First-principles data

Within PBEsol+DMFT at 600 K with a fixed double counting, paramagnetic, CoSeS (space group P213) is found to have a DMFT spectral gap in the paramagnetic state of 0.0 eV, a mass renormalisation factor within DMFT of 2.7, a DMFT-calculated electronic heat capacity coefficient per f.u. of 19.8 mJ/(mol K²), a largest unscreened (instantaneous) local moment along one axis within DMFT of 1.53 μ_B and a DMFT long-time local moment along one axis in the paramagnetic state, maximum over sites of 0.8 μ_B.

Within GGA-PBE, LiCo2Ga (space group Fm-3m) is found to have an average volume per atom of 11.4 Å³ per atom.

SrAu2Ge2 (space group I4/mmm) was studied in GGA-PBE, where its net magnetic moment μ equals 0.00 μB/atom.

Within GGA-PBE, PbNi(SeO3)2 (space group Cmc21) is found to have an average volume per atom of 15.1 Å³ per atom. As measured, PbNi(SeO3)2 (Cmc21) has a volume of 14.40 Å³/atom (293 K, diffraction).